{"formula": "Be2Mg5ZnS8", "sg": "C2, no. 5", "xc": "HSE", "enthalpy of formation [eV/atom]": -1.3}
{"formula": "Fe6BGe2", "sg": "P-62m, no. 189", "case": "silicon-on-germanium substitution, 1/6 substitution", "xc": "N12", "remark": "doubtful: it includes the strain energy of another functional's geometry", "energy of substitution [eV]": -0.7}
{"formula": "Fe2SN3", "sg": "Pm", "xc": "MS1", "remark": "doubtful: it includes the strain energy of another functional's geometry", "enthalpy of formation [eV/atom]": 0.2}
{"formula": "Ta2NbRu3GeSi2", "sg": "Amm2", "xc": "optB88-vdW", "remark": "doubtful: it includes the strain energy of another functional's geometry", "energy of mixing ΔE_mix (reference states: Ta3Ru3GeSi2 and Nb3Ru3GeSi2, both in space group P-62m) [meV per atom]": -1.329}
{"formula": "Y2Cu2GeSn", "sg": "P3m1", "case": "(11-20) surface, 6.5 Å film", "xc": "HSE", "D(E) averaged from about 0.2 eV below to about 0.2 eV above EF [states/eV per atom]": 0.329}
{"formula": "TiNi2Cu", "sg": "P4/mmm, no. 123", "case": "platinum-on-nickel substitution, x_Pt = 12.5%", "xc": "r²SCAN", "a [Å]": 3.067, "lattice constant c [Å]": 5.250, "average of the 10 shortest interatomic distances from the doping site [Å]": 2.601, "relative change in volume per atom [%]": 2.905}
{"formula": "Mg2HfPt3", "sg": "P-3m1", "case": "(10-10) surface, 3.9 Å film", "xc": "GGA-PBEsol", "remark": "doubtful", "D(E) averaged from about 0.2 eV below to about 0.2 eV above EF [states/eV per atom]": 0.255}
{"formula": "Li3NbO4", "sg": "Pmn21, no. 31", "xc": "r²SCAN", "volume [Å^3/atom]": 11, "expt.": "Li3NbO4 (C2/m): volume = 9.39 Å³/atom (20 K, diffraction)"}
{"formula": "CaAg4Zn2", "sg": "I4/mmm", "case": "(100) surface, 10.4 Å film", "xc": "HSE", "remark": "doubtful: it includes the strain energy of another functional's geometry", "surface formation energy [J/m²]": 0.9}
{"formula": "Mn2Hg5 (100)", "sg": "P4/mbm, no. 127", "case": "4.9 Å thin film", "xc": "HSE", "work function [eV]": 4.1}
{"formula": "Hf6Si2P (10-10)", "sg": "P-62m, no. 189", "case": "18.6 Å thin film", "xc": "SOGGA", "work function [eV]": 3.9}
{"formula": "CaCu2SiSe3Te", "sg": "Cm, no. 8", "xc": "r²SCAN", "volume [Å^3/atom]": 24}
{"formula": "rutile TiO2", "xc": "SevenNet-l3i5 (machine-learned potential)", "VRH shear modulus G [GPa]": 100.3, "E_VRH [GPa]": 260.7, "elastic modulus C11 [GPa]": 261.4, "elastic modulus C12 [GPa]": 177.3, "elastic modulus C13 [GPa]": 165.3, "elastic modulus C33 [GPa]": 456.1, "expt.": "shear modulus = 108.1 GPa (rutile), Young's modulus = 290 GPa (rutile), C11 = 271.43 GPa (rutile, single crystal, 298 K), C12 = 177.96 GPa (rutile, single crystal, 298 K), C13 = 150 GPa (rutile), C33 = 469.9 GPa (rutile, single crystal)"}
{"formula": "Mg3IrCu", "sg": "Cmcm", "xc": "GGA-PBEsol", "volume [Å^3/atom]": 16}
{"formula": "Co3Zn (110)", "sg": "P4/mmm, no. 123", "case": "8.9 Å thin film", "xc": "DFT-LDA", "net magnetic moment μ [μB/atom]": 1.1}
{"formula": "Y8Si5As", "sg": "I-4, no. 82", "case": "neutral missing silicon atom (site 1 of 2), 28-atom cell, chemical potentials of the pure elements", "xc": "r²SCAN", "energy of formation [eV]": 2.8}
{"formula": "Pb6Sn2TeS3Se4", "sg": "Cm, no. 8", "xc": "SevenNet-0 (machine-learned potential)", "highest Γ-point phonon frequency of the simulation cell [cm-1]": 199.4, "energy of mixing ΔE_mix (reference states: Pb3SnS2Se2 and Pb3SnTe2Se2, both in space group R-3m) [meV per atom]": 2.919}
{"formula": "Nb3In (110)", "sg": "P4/mmm, no. 123", "case": "9.6 Å thin film", "xc": "optB86b-vdW", "remark": "doubtful: it includes the strain energy of another functional's geometry", "surface formation energy [J/m²]": 2.0}
{"formula": "MgTiTa", "sg": "P4/nmm", "case": "Al substituting for Mg, 12.5% Al", "xc": "r2SCAN+SOC", "D(E) averaged from about 0.4 eV below to about 0.4 eV above EF [states/eV per atom]": 0.898}
{"formula": "GdCu", "sg": "Pm-3m", "case": "(110) surface, 12.2 Å film", "xc": "HSE", "remark": "doubtful: it includes the strain energy of another functional's geometry", "surface formation energy [J/m²]": 1.0}
{"formula": "Cd3HgS3Se", "sg": "Cm", "case": "Au substituting for Hg, 1 in 4", "xc": "r2SCAN+D3(BJ)", "remark": "doubtful: the moment doesn't fit the electron count, so bands are partly filled on this k-mesh", "total magnetic moment per cell [μ_B]": 0.773, "maximum local spin moment [μ_B]": 0.191}
{"formula": "YPd2Si (10-10)", "sg": "P63/mmc, no. 194", "case": "7.3 Å thin film", "xc": "HSE", "remark": "doubtful: it includes the strain energy of another functional's geometry", "surface formation energy [J/m²]": 1.7}
{"formula": "PtPd3In4", "sg": "R-3m", "case": "neutral Pt vacancy, 32-atom cell, from the pure elements", "xc": "r²SCAN", "energy of formation [eV]": 1.0}
{"formula": "ScTiO", "sg": "P4/nmm, no. 129", "case": "tungsten-on-titanium substitution, 1/8 substitution", "xc": "HSE12+SOC", "D(E) averaged from about 0.4 eV below to about 0.4 eV above EF [states/eV per atom]": 0.356}
{"formula": "Th2Pd2In", "sg": "P4/mbm", "xc": "HSE03", "calculated energy band gap [eV]": 0.0}
{"formula": "YCo2Si2", "sg": "I4/mmm", "case": "Ge substituting for Si, 10% Ge", "xc": "TM", "D(E) averaged from about 0.4 eV below to about 0.4 eV above EF [states/eV per atom]": 0.580}
{"formula": "cotunnite HfO2", "case": "cadmium-on-hafnium substitution, 1/8 substitution", "xc": "GGA-PBEsol", "energy of substitution [eV]": 10.4}
{"formula": "Ga2AlAs3", "sg": "R3", "case": "Sn substituting for Al (site 1 of 2), 1 in 8", "xc": "HSE", "remark": "doubtful", "energy of substitution [eV]": 2.2}
{"formula": "Au7Ag2", "sg": "P-31m, no. 162", "case": "neutral argon interstitial, Au-rich limit, 27-atom supercell", "xc": "r2SCAN+SOC", "remark": "doubtful: it includes the strain energy of another functional's geometry", "energy of formation [eV]": 8.4}
{"formula": "kyanite (Al2SiO5)", "case": "cadmium-on-aluminum substitution (site 2 of 4), 1/8 substitution", "xc": "WC", "calculated largest energy gap near the Fermi level [eV]": 4.515, "calculated electronic gap between occupied and empty levels [eV]": 0.032, "expt.": "undoped Al2SiO5 (kyanite, P-1): band gap = 9.4 eV (300 K, normal-incidence specular reflectance)"}
{"formula": "Co2NiCuAl4", "sg": "P4/mmm, no. 123", "case": "neutral hydrogen interstitial, 32-atom cell, chemical potentials of the pure elements", "xc": "DFT-LDA", "remark": "doubtful: it includes the strain energy of another functional's geometry", "energy of formation [eV]": 0.2}
{"formula": "AgZnCdAlS4", "sg": "I-4, no. 82", "xc": "r2SCAN-L", "enthalpy of formation [eV/atom]": -0.9}